BiScO4 (P2/c); mBJ; calculated TB-mBJ bandgap 2.53 eV
Ti2CdC (P63/mmc); DFT (r2SCAN); rigidity modulus 69 GPa; modulus of elasticity in tension 174 GPa
Fe5Ni4 (I4/mmm); DFT (r2SCAN); largest local moment 3.00 Bohr magnetons; μ_0M_s 1.95 T; spin polarization ratio at the Fermi energy (absolute value) 32 %; energy gain of the FM state over the most stable alternative spin configuration 103 meV per magnetic atom
L12 Pt3In (Pm-3m); r²SCAN+rVV10; V/N 16.0 Å³ per atom; vs measured: volume 15.86 Å³/atom (diffraction)
Ge2Te3 (P-31m); r²SCAN+rVV10; E_form -0.03 eV atom⁻¹
Ti3H2 (Immm); DFT (r2SCAN); calculated electronic band gap 0.00 eV
AgCdGaTe3 (Cm), neutral Cd vacancy, Cd-rich conditions; r²SCAN+rVV10; E_f 1.23 eV
Sr3Zn4Ge4(010) surface (Immm); r²SCAN+rVV10; work function φ 3.74 eV
HgC4N2H14Br4 (P21/c); r²SCAN+D4; calculated electronic band gap 2.02 eV
LuNi2 Laves phase; DFT (r2SCAN); rigidity modulus 59 GPa; modulus of elasticity in tension 156 GPa
AgC2S2O6F6 (P-1); r²SCAN+rVV10; V/N 13.2 Å³ per atom; vs measured: volume 13.86 Å³/atom (293 K, diffraction)
Li5Bi (P-3m1); DFT (r2SCAN); elongation of the equilibrium crystal habit 1; ECS flatness 1.083; proportion of the equilibrium particle surface occupied by the dominant facet type 24 %; surface energy weighted by Wulff facet area fractions 0.54 J m⁻²; ΔEf (5 nm particle) -0.322 eV atom⁻¹; Wulff shape sphericity Ψ 0.96
Lu8AgGe3O20 (P1); hybrid DFT (HSE06); calculated Eg^dir 2.05 eV
LiNi4O5 (I4/m), (001) surface; DFT (r2SCAN); surface energy 1.06 J m⁻²
Pb2TeO5 (C2/c); HSE06+D3; V/N 14.3 Å³ per atom; vs measured: volume 14.66 Å³/atom (diffraction)
Co2Be (I4/mmm); DFT (r2SCAN); largest local moment 1.54 Bohr magnetons; μ_0M_s 1.14 T; spin polarization ratio at the Fermi energy (absolute value) 35 %; energy gain of the FM state over the most stable alternative spin configuration 27 meV per magnetic atom
PbZrO3 (Pbam), Fe interstitial defect; r²SCAN, against HSE06's band edges; donor level below the CBM 0.68 eV; defect acceptor level above the valence band edge 3.29 eV; ionisation energy of the defect's deepest level with respect to the closer band edge 1.77 eV
Zn4Se3S (R3m), Co interstitial defect; r²SCAN, against HSE06's band edges; donor level below the CBM 0.12 eV; ionisation energy of the defect's deepest level with respect to the closer band edge 0.12 eV
TiVC2 (R-3m), face: (0 0 1), rich: C; DFT (r2SCAN); surface energy of the most stable (001) termination in the C-rich limit 3.23 J m⁻²; work function of the energetically preferred (001) termination in the carbon-rich limit 4.60 eV
Pd4Au3Ga (I4/mmm); DFT (r2SCAN); crystallographic density Dx 14.30 g/cm^3; decomposition energy ΔEd (compound minus competing phases) 15 meV per atom; atomisation energy per atom 3.98 eV atom⁻¹; Fermi-level density of states 0.16 per eV per atom
BaZnOTe (P63mc); DD-r²SCANH with spin-orbit coupling; minimum direct energy gap less the fundamental gap with the dielectric-dependent hybrid DD-r²SCANH 0.00 eV
ErIrP(101) surface (Pnma); DFT (r2SCAN); work function φ 2.71 eV
Hf20Ag3ZnSn12 (P-31m); DFT (r2SCAN); net magnetic moment μ 0.00 Bohr magnetons per atom
SrMg2Sb2 (P-3m1); DFT (r2SCAN); E_form -0.94 eV atom⁻¹